When CS2 (space group Pnma, No. 62) is calculated with DFT-LDA, the calculated smallest direct gap is 2.940 eV.
When BaAu2 (space group P6/mmm) is calculated with HSE, the C33 is 47.62 GPa, the C44 is 19.99 GPa, the Voigt-Reuss-Hill Poisson ratio ν_VRH is 0.327, the longitudinal acoustic velocity (polycrystalline average) is 2.602 km/s, the isotropic aggregate V_S is 1.319 km/s and the elastic Debye temperature θ_D is 143.6 K.
We ran GGA-PBEsol on YbPd2 (space group Fd-3m, No. 227) (remark: without LO-TO splitting) and found that its maximum zone-center phonon frequency (no LO-TO splitting) is 286 cm-1.
We ran optB88-vdW on Sc6Ru4FeCo (space group P4/mmm) (+3% uniaxial strain along [100], other dimensions held) and found that its electronic DOS in a window of about ±0.4 eV centered on the Fermi energy is 0.876 states/eV per atom, its spin polarisation of the electronic states near the Fermi level is -22.60 % and its largest local magnetic moment (spin contribution) is 1.746 μB.
We ran HSE on Zr5Ru4In (space group P4/mmm, No. 123) (uniaxial strain ε = +2.4% along [100]) and found that its strain energy is 8.614 meV per atom and its σ_uniaxial (tensile > 0) is 6.128 GPa.
When Zr2N2O (space group I4/mmm, No. 139) is calculated with DFT-LDA, the V/N is 17.0 Å³/atom.
When Cu4BeZnGe2Se6Te2 (space group Pm, No. 6) (+1.6% biaxial strain parallel to (001), zero out-of-plane strain) is calculated with r²SCAN, the mean nearest-neighbour distance is 2.417 angstrom, the shortest Cu–X distance (X in the first shell) is 2.419 angstrom and the maximum first-shell Cu–neighbour separation r_max is 2.557 angstrom.
We ran HSE06+D3 on CuCN (space group R3m) (remark: doubtful: it relaxed to a cell whose proportions differ from the given one's by over 8%) and found that its C44 is 0.19 GPa.
We ran MACE-MPA-0 (machine-learned potential) on Co2MnNi6 (space group C2/m) and found that its bulk modulus K is 188 GPa.
We ran r²SCAN on CdHgZn2Te2Se2 (space group P1, No. 1) and found that its electron effective mass m* is 0.07 m₀.
When MoSe2 (space group P-6m2, No. 187) is calculated with rev-vdW-DF2, the hole effective mass (harmonic mean over directions) is 1.335 m₀ and the optical transition energy (median) is 3.555 eV. In the lab, MoSe2 (P63/mmc) shows a hole mass of 0.6 m_e (monolayer, 80 K, micro-ARPES).
When CuIn4AlTe8 (space group P-42m, No. 111) is calculated with PET-OMat-S (machine-learned potential), the frequency of the lowest Γ-point optical mode (negative values denote imaginary frequencies) is 35.23 cm-1.
We ran DFT-LDA on NbW4Co5 (space group P4/mmm, No. 123) and found that its electronic DOS in a window of about ±0.2 eV centered on the Fermi energy is 1.247 states/eV per atom.
When anti-ThCr2Si2-type Dy2BiO2 (under 10 GPa pressure) is calculated with GGA-PBEsol, the magnetic moment per atom is 1.98 μB/atom.
When CaPd3Si2 (space group P6/mmm, No. 191) is calculated with SevenNet-l3i5 (machine-learned potential) (remark: without LO-TO splitting), the maximum zone-center phonon frequency (no LO-TO splitting) is 356 cm-1.
We ran rigid-ion Morse (force field) on post-perovskite Fe2O3 (space group Cmcm, No. 63) ((001) plane strained biaxially by -0.8%) and found that its V/N is 8.9 Å³/atom. Experimentally, unstrained Fe2O3 (R-3c) has a volume of 10.09 Å³/atom (diffraction).
When Hf3ZrPd4Ge4 (space group Cm, No. 8) (uniaxial strain ε = +0.5% along [100]) is calculated with HSE, the electronic DOS in a window of about ±0.4 eV centered on the Fermi energy is 0.204 states/eV per atom.
We ran HSE on NbW5Mo2 (space group P42/mmc, No. 131) and found that its electronic DOS in a window of about ±0.4 eV centered on the Fermi energy is 0.336 states/eV per atom.
When AsN9 (space group R-3, No. 148) is calculated with HSE06+BSE, the E_B of the lowest-lying direct exciton is 2.439 eV and the lowest bright exciton energy is 3.395 eV.
We ran PET-OMat-S (machine-learned potential) on Mn3Al5 (space group Cmmm, No. 65) and found that its modulus of rigidity (Hill average) is 74.93 GPa, its polycrystalline Young's modulus (Hill) is 183.8 GPa, its Voigt-Reuss-Hill Poisson ratio ν_VRH is 0.227, its longitudinal acoustic velocity (polycrystalline average) is 6.850 km/s, its isotropic aggregate V_S is 4.073 km/s and its elastic Debye temperature θ_D is 560.1 K.
We ran PET-OMat-S (machine-learned potential) on Hf4NbMoN6 (space group Amm2, No. 38) and found that its frequency of the lowest Γ-point optical mode (negative values denote imaginary frequencies) is 123.2 cm-1.
When Mn3Si (space group Fm-3m, No. 225) ((001) plane strained biaxially by +0.5%) is calculated with DFT-LDA, the magnetic moment per atom is 0.32 μB/atom.
We ran PBEsol+U on PbNiC2O6 (space group R-3m, No. 166) (under 2.5 GPa pressure) and found that its magnetic moment per atom is 0.20 μB/atom.
When TiMo2S6 (space group P-31m, No. 162) is calculated with HSE, the calculated electronic band gap is 0.00 eV.
We ran rev-vdW-DF2 on ZrSnPtS6 (space group P3m1, No. 156) ((0001) plane strained biaxially by +0.5%) and found that its calculated electronic band gap is 0.46 eV.
When Cu2ZnSnS4 (space group C2) is calculated with r²SCAN, the density is 4.603 g/cm3 and the mean nearest-neighbour distance is 2.322 angstrom. In the lab, Cu2ZnSnS4 (tetragonal, I-4) shows a density of 4.49 g/cm³.
When CdGa4Sb4Se (space group R3m, No. 160) (+1.6% biaxial strain parallel to (0001), zero out-of-plane strain) is calculated with GW (G₀W₀@r²SCAN), the calculated electronic band gap is 0.79 eV.
When Ta2WGe2 (space group P4/mbm, No. 127) ((001) plane strained biaxially by +3%) is calculated with r²SCAN, the unit-cell parameter a is 6.885 angstrom, the unit-cell parameter c is 3.477 angstrom, the density is 13.92 g/cm3, the mean nearest-neighbour distance is 2.627 angstrom, the shortest W–X distance (X in the first shell) is 2.667 angstrom and the maximum first-shell W–neighbour separation r_max is 2.667 angstrom.
We ran MACE-MPA-0 (machine-learned potential) on ZrV2Te4 (space group Cm, No. 8) and found that its bulk modulus K is 44 GPa.
We ran SevenNet-0 (machine-learned potential) on Cs2CoH4 (space group I4/mmm) and found that its V/N is 20.8 Å³/atom.
When Ge2Pb7C3 (space group Cm, No. 8) is calculated with PET-MAD-S 1.6 (machine-learned potential), the bulk modulus K is 37 GPa.
When Au2CuZrTe4 (space group I-42m, No. 121) is calculated with GGA-PBEsol, the formation enthalpy is -0.12 eV/atom.